| Crystal | Symmetry | System | experimental value | Method | Volume [Å³ per atom] |
|---|---|---|---|---|---|
| 4H-SiC | P63mc | +3% biaxial strain in the (0001) plane | unstrained SiC (R3m): volume = 10.33 Å³/atom (diffraction) | LDA | 10.6 |